Computed values

r2SCAN+D4 gives BaAlGaO4 (No. 9) a conduction-band effective mass of 0.43 mₑ.

r2SCAN+D3(BJ) gives Mg2WPt3 (P4/mmm) a calculated energy band gap of 0.00 eV.

HSE06+D3 gives ordered YClI1.5Br0.5 (No. 1) a Γ-point frequency of the computational cell's topmost phonon branch of 257.8 cm^-1 and an E_mix (ref. YClBr2 and YClI2, both C2/m) of 1.527 meV/atom.

r2SCAN gives ordered SrAl1.5Ga0.5S2Se2 (No. 6) a crystallographic density Dx of 3.585 g/cm^3, a mean NN distance of 2.433 Å, an a of 6.110 Å, a unit cell dimension b of 10.86 Å, a lattice parameter c of 6.179 Å and a lattice angle β of the conventional cell of 119.5 degrees.

r2SCAN gives Cu3Al (I4/mmm) a heat of formation of -0.20 eV/atom. Measurements on Cu3Al (phase not stated) find a formation enthalpy of -16.8 kcal/mol, or -0.182 eV/atom (298 K).

vdW-DF-cx gives δ-GaSe (P63mc) (+2% uniaxial strain along [1-100]) a calculated energy band gap of 0.72 eV. In experiments on GaSe (P63mc), the band gap is 2.3 eV (film, 3 layers, 77 K, scanning tunnelling spectroscopy).

PBEsol gives LaMnAsO6 (No. 149) an atomic volume of 12.1 Å³/atom.

PET-OMAD-S (machine-learned potential) gives AlB2N2P (No. 119) a C44 of 187.6 GPa, a Voigt-Reuss-Hill Poisson ratio ν_VRH of 0.188, a Vickers hardness (empirical model) of 24.33 GPa, a polycrystalline longitudinal sound velocity of 11.47 km/s, a polycrystalline transverse sound velocity of 7.110 km/s and a Debye temperature (elastic) of 1108 K.

rSCAN predicts that KNa2P (No. 225) has a calculated energy band gap of 1.58 eV.

r2SCAN gives MoPt (No. 123) (remark: without LO-TO splitting) an ω_max(Γ) of 187 cm^-1.

LAK gives SnHg2Cd2S5 (No. 44) (remark: doubtful: it includes the strain energy of another functional's geometry) a heat of formation of -0.41 eV/atom.

DD-RSH-CAM predicts that Ge3TiO8 (No. 47) (at the lattice parameters of Ge3SiO8) has a calculated smallest valence-to-conduction band gap at the same k-point of 4.926 eV.

PET-MAD-S 1.6 (machine-learned potential) predicts that WC-type MoP (+2.4% axial strain in the [1-100] direction) has an E_strained − E_unstrained of 7.648 meV/atom and a σ (uniaxial, tension positive) of 7.006 GPa.

PBEsol predicts that ordered KSe0.5S0.5 (No. 186) has a minimum optical phonon frequency ω_min at the Γ point (imaginary modes negative) of 44.63 cm^-1.

r2SCAN gives ScRh2Ag (No. 123) an atomic volume of 15.6 Å³/atom.

PBEsol gives WMn2Pt (P4/mmm) an atomic volume of 12.9 Å³/atom.

SG4 predicts that double perovskite NaLa2TaO6 (-1.6% isotropic strain within the (010) plane) has an atomic volume of 13.5 Å³/atom.

PBEsol gives Ti3InN (No. 221) (under uniaxial strain of +4.5% in the [001] direction, other dimensions fixed) an E_strained − E_unstrained of 13.40 meV/atom and a σ (uniaxial, tension positive) of 7.107 GPa.

MACE-MPA-0+D3(BJ) (machine-learned potential) gives Ag2ZnTiS3Te (No. 8) an atomic volume of 23.2 Å³/atom.

r2SCAN gives Ti2AlSi (No. 123) a heat of formation of -0.53 eV/atom.

HSE03 gives ordered K0.25Rb0.75ClF (No. 38) a VRH shear modulus G of 7.07 GPa, an isotropic Young's modulus in the Voigt–Reuss–Hill (VRH) scheme of 18.87 GPa, a Γ-point frequency of the computational cell's topmost phonon branch of 478.8 cm^-1, an E_mix (ref. RbClF and KClF, both I4/mmm) of 3.479 meV/atom, a Voigt-Reuss-Hill Poisson ratio ν_VRH of 0.334 and a polycrystalline longitudinal sound velocity of 3.167 km/s.

r2SCAN gives NbRuMo4 (No. 35) a density of states within about 0.2 eV of the Fermi energy of 0.950 states/eV per atom, a direction-averaged ωp of 5.635 eV and a (ρλ)_avg over directions of 8.289 10⁻¹⁶ Ω m².

r2SCAN predicts that Li3OBr antiperovskite has a calculated energy band gap of 5.09 eV.

PET-MAD-S 1.6 (machine-learned potential) predicts that Mg2ZnAs2 (No. 156) has an atomic volume of 20.1 Å³/atom.